{"formula": "KAgH2O2", "sg": "Pm, #6", "xc": "GGA-PBEsol", "cell volume per atom [A^3/atom]": 13.1}
{"formula": "MnCoTe2S2", "sg": "Pm, #6", "case": "(001) plane strained biaxially by +3.6%, remaining dimensions unchanged", "xc": "PET-OMat-S (machine-learned potential)", "elastic strain energy [meV/atom]": 27.94, "average of the two in-plane principal stresses (tension taken as positive) [GPa]": 5.217}
{"formula": "Fe4CoMn", "sg": "Pm", "xc": "PET-OMat-S (machine-learned potential)", "softest optical mode frequency at q = 0 (negative if unstable) [cm-1]": 136.6}
{"formula": "ZrSnS4", "case": "sheet, on the lattice of ZrSnSe4", "xc": "revPBE", "computed smallest direct gap [eV]": 0.719}
{"formula": "GeSSe", "case": "2D form, same cell size and shape as SnSSe", "xc": "HSE", "ionization potential [eV]": 6.86}
{"formula": "CuPdNiIn", "sg": "F-43m", "xc": "DFT-LDA", "DOS within ~0.2 eV of EF [states/eV per atom]": 0.538, "average vF [10⁵ m/s]": 5.998}
{"formula": "Re2Mo2SeTe7", "sg": "Pm, #6", "xc": "r2SCAN+rVV10", "enthalpy of formation [eV atom⁻¹]": -0.16}
{"formula": "R8 germanium", "case": "+0.8% (0001) biaxial strain", "xc": "MACE-MPA-0 (machine-learned potential)", "cell volume per atom [A^3/atom]": 21.7, "measured": "unstrained Ge (Fd-3m): volume = 22.64 Å³/atom (298 K, diffraction)"}
{"formula": "NbSiC2", "sg": "P3m1, #156", "xc": "GGA-PBEsol", "enthalpy of formation [eV atom⁻¹]": 0.08}
{"formula": "cobalt ferrite (CoFe2O4)", "sg": "Fd-3m, #227", "case": "-1% (001) biaxial strain", "xc": "rigid-ion Morse (force field)", "elastic strain energy [meV/atom]": 1.416, "average of the two in-plane principal stresses (tension taken as positive) [GPa]": -2.232}
{"formula": "K2AgGaH6", "sg": "Fm-3m, #225", "case": "pressurized to 3 GPa", "xc": "HSEsol", "computed energy band gap [eV]": 0.00}
{"formula": "Ba2Mg2NiF10", "sg": "C2/m, #12", "xc": "PBE+U", "total magnetic moment per atom [μB per atom]": 0.13}
{"formula": "Bi2Te2Se", "sg": "R3m, #160", "xc": "PET-OMat-S+D3(BJ) (machine-learned potential)", "cell volume per atom [A^3/atom]": 32.0}
{"formula": "CdZn2Te3", "sg": "C2221, #20", "case": "+2.25% (100) biaxial strain", "xc": "revPBE+D3", "electron effective mass m* [m0]": 0.08}
{"formula": "L10 FeNi", "xc": "GGA-PBEsol", "DOS within ~0.2 eV of EF [states/eV per atom]": 0.640, "average vF [10⁵ m/s]": 4.582, "spin polarization P close to the Fermi level [%]": -29.76, "largest atomic spin magnetic moment [Bohr magnetons]": 2.529, "measured": "FeNi (alloy, Fm-3m): ordered moment = 2.6 μB (for Fe, neutron diffuse scattering)"}
{"formula": "KYS2", "sg": "R-3m, #166", "case": "+1.5% (0001) biaxial strain", "xc": "GGA-PBE", "elastic strain energy [meV/atom]": 3.624, "average of the two in-plane principal stresses (tension taken as positive) [GPa]": 1.451}
{"formula": "tungsten disulfide (WS2)", "case": "2D form, ΔL/L0 = +3.2% along the in-plane direction orthogonal to a shortest lattice vector, other dimensions clamped", "xc": "GGA-PBEsol", "electron affinity [eV]": 4.07}
{"formula": "Sn3Zn3As4", "sg": "P-42m, #111", "case": "pressurized to 2 GPa", "xc": "GGA-PBE", "dilatation ΔV/V [%]": -3.843}
{"formula": "Ni2InSb", "sg": "Pmn21, #31", "xc": "GGA-PBE", "longest Ni bond length in the first coordination shell [Å]": 2.948}
{"formula": "CaHfTa2O8", "sg": "P2", "case": "-1.6% uniaxial strain along [001]", "xc": "optB88-vdW", "remark": "doubtful", "directionally averaged hole effective mass (harmonic mean) [m0]": 2.946}
{"formula": "SnPb2Si3Ge6", "sg": "P31m", "case": "-0.8% biaxial strain in the (0001) plane", "xc": "MS2", "cell volume per atom [A^3/atom]": 25.3}
{"formula": "Sn2PbSi5", "sg": "Cmm2, #35", "case": "-1% (001) biaxial strain", "xc": "DFT-LDA", "DOS within ~0.2 eV of EF [states/eV per atom]": 0.073}
{"formula": "BiSb3Te6", "sg": "R3m", "xc": "PBE+D3(BJ)", "cell length a [Å]": 4.304, "c-axis lattice parameter [Å]": 59.72, "calculated density [g cm⁻³]": 6.967, "average nearest-neighbor distance ⟨dNN⟩ [Å]": 3.049, "distance from bismuth to the closest atom in its first coordination shell [Å]": 3.060, "longest Bi bond length in the first coordination shell [Å]": 3.230}
{"formula": "titanium orthosilicate (TiSiO4)", "sg": "C2/m, #12", "case": "+1.5% uniaxial deformation along [010]", "xc": "PET-MAD-S 1.6+D3(BJ) (machine-learned potential)", "elastic strain energy [meV/atom]": 2.305, "uniaxial stress (+ tensile, − compressive) [GPa]": 4.870}